Simulation summary

Formula  Symmetry  System  experimental value  Theory  Remark  Result
SnO  -  sheet  -  MACE-MPA-0 (machine-learned potential)  -  average in-plane Young's modulus of the sheet 49.99 N/m
Zr2TiMoN4  I-4m2  -1% biaxial strain in the (001) plane  -  PET-OMAD-S (machine-learned potential)  -  E_strain 4.590 meV/atom; mean in-plane normal stress in the tension-positive convention -7.050 GPa
Cd2 Mg1 S3  Pmn2₁  -  -  LAK  -  hole effective mass (harmonic mean over directions) 0.673 m_e
Al2 Ga2 In1 N6 Sc1  Cm  +1% equibiaxial strain in (100), other strain components zero  -  r²SCAN  -  average distance from each atom to its closest neighbor 1.956 Å; shortest Ga–X distance (X in the first shell) 1.923 Å; longest Ga–neighbour distance in the first coordination sphere 2.035 Å
ordered Sn₀.₂Si₀.₈C  P3m1  uniaxial ε_[112̄0] = +4.5%, ε_⊥ = 0  -  GFN1-xTB (tight binding)  -  hole effective mass (harmonic mean over directions) 1.057 m_e; E_strain 27.20 meV/atom; axial stress under uniaxial loading (tensile positive) 15.92 GPa
Hf2 S3 Se3 Ti1  -  2D form, in-plane strain: +1%, biaxial  -  GGA-PBE  -  lowest zone-center optical phonon frequency (negative if imaginary) 51.43 cm^-1
Co6 Ta1 W1  P6̄m2  uniaxial ε_[0001] = -3%, ε_⊥ = 0  -  LDA  -  density of states within about 0.2 eV of the Fermi energy 0.896 states/eV per atom
In1 N6 Sc5  C2/m  -  -  PET-MAD-S 1.6 (machine-learned potential)  -  bulk modulus B 188 GPa
ordered Hf₀.₅Zr₀.₅O₂  I4₁/a  +3% (001) biaxial strain  -  GGA-PBE  -  cell volume per atom 12.0 Å³ per atom
2H-Ge  -  -2.4% (101̄0) biaxial strain  unstrained Ge (4-layer polytype, P63/mmc): highest zone-centre phonon 299 cm⁻¹ (powder, Raman)  GGA-PBEsol  doubtful: the k-mesh, or the interpolation on it, may be too coarse; without LO-TO splitting  highest Γ-point phonon frequency 298 cm^-1
C3 N3 Nb1 Ti5  P3m1  -  -  GGA-PBEsol  -  calculated E_gap 0.00 eV
Pt1 S1 Te1  P6₃mc  -  -  r²SCAN  -  density of states within about 0.2 eV of the Fermi energy 0.499 states/eV per atom
ordered Mg₀.₅Zn₀.₅O  P3m1  -2% (101̄0) biaxial strain  -  GGA-PBE  -  static relative permittivity 7.7
Ge3 O12 Pb3 W1  R3  -2% (0001) biaxial strain  -  GGA-PBEsol  -  out-of-plane strain normal to (0001) 1.621 %
Mg2SiCO6  R32  -  -  GGA-PBE  doubtful  effective mass of electrons 0.71 m_e
cubic perovskite BiAlO₃  Pm3̄m  -  -  GGA-PBE  doubtful: it includes the strain energy of another functional's geometry  E_f -2.00 eV/atom
γ-InSe  R3m  +1% uniaxial strain along [0001]  unstrained InSe (rhombohedral, R3m): smallest direct gap 1.35 eV  PBE0@PBE  -  calculated minimum vertical band gap 1.213 eV
ordered WS₀.₅Se₁.₅  P6̄m2  -  -  SCAN  doubtful: it includes the strain energy of another functional's geometry  energy difference ΔE with respect to the P3̄m1 arrangement having 20% dissimilar-atom pairs 1.423 meV/atom
GeHf5N8  I-4  -  -  HSE06@PBE  -  calculated E_gap 2.97 eV
Pd1 Sn1 Th1  F4̄3m  -  -  r²SCAN  -  cell volume per atom 26.0 Å³ per atom
EuZn2Ge2  I4/mmm  -  -  GGA-PBE  -  largest local spin magnetic moment μ_spin 6.564 μB
ordered SrIn₀.₈Al₀.₂  P4/mmm  in the unit cell of Sr₅Cd₄Al  -  GGA-PBE  -  density of states within about 0.2 eV of the Fermi energy 0.553 states/eV per atom
Nb1 Sc1 Si2  Amm2  -  -  PET-OMat-S (machine-learned potential)  -  Voigt–Reuss–Hill shear modulus 38.26 GPa; Young's modulus (Voigt–Reuss–Hill average) 102.9 GPa; ν_VRH 0.345; polycrystalline P-wave velocity 5.845 km s⁻¹; polycrystalline shear wave velocity 2.845 km s⁻¹; elastic Debye temperature θ_D 369.8 K
ordered MgTe₀.₂₅Se₀.₇₅  R3m  -  -  RPBE  -  E_f -1.15 eV/atom
ordered NbS₀.₅Se₁.₅  P6̄m2  -  -  PBE+D3(BJ)  -  cell volume per atom 20.6 Å³ per atom
Ni1 Pt1 Si4 Ti2  Pm  +0.8% (001) biaxial strain  -  MACE-MPA-0 (machine-learned potential)  -  E_strain 0.512 meV/atom; mean in-plane normal stress in the tension-positive convention 0.701 GPa
Nb3 O8 W1  Cmmm  -  -  r²SCAN  -  density of states within about 0.4 eV of the Fermi energy 0.408 states/eV per atom
Cd1 Cl4 Mn1  -  2D form, in-plane strain: +1.2%, biaxial  -  GGA-PBE  -  largest local spin magnetic moment μ_spin 4.474 μB
Hf1 O6 Ru1 Sr2  I4/m  -  -  RPBE  -  cell volume per atom 13.5 Å³ per atom
Ba1 Ca1 O6 Ti2  Fm3̄m  -  -  GGA-PBEsol  -  calculated minimum vertical band gap 1.832 eV
O2 V1  P2₁/c  -  formation enthalpy -716.1 kJ/mol (298 K)  GGA-PBEsol  doubtful: it includes the strain energy of another functional's geometry  E_f -2.58 eV/atom
HfNi6Al  P4/mmm  -  -  GGA-PBE  -  cell volume per atom 12.1 Å³ per atom